Computed values

L12 Pt3Fe; DFT (PBE) (remark: not the ground state); density of states within about 0.2 eV of the Fermi level 1.087 states/eV per atom; mean Fermi velocity 3.069 10⁵ m/s; spin polarisation near the Fermi level -38.87 %; largest spin moment on one atom 3.170 μB; shear modulus (Hill average) 87.88 GPa; Young's modulus (Hill average) 234.0 GPa; vs experimental value: ordered moment = 3.3 μB (Cu3Au type, for Fe, atomically ordered, neutron diffraction)
MgI2 (space group R-3m, #166); PBEsol+D3(BJ) (remark: without LO-TO splitting); highest zone-center phonon 287 cm⁻¹
WVO4 (space group Cmmm), spins alternating (010) planes; vdW-DF2; magnetic moment 0.00 μB per atom
SrTiO3 (space group P4mm, #99); GW (G0W0@PBE); calculated band gap 3.37 eV; vs experimental value: SrTiO3 (Pm-3m): band gap = 3.2 eV (powder, photoelectrochemical photocurrent spectrum)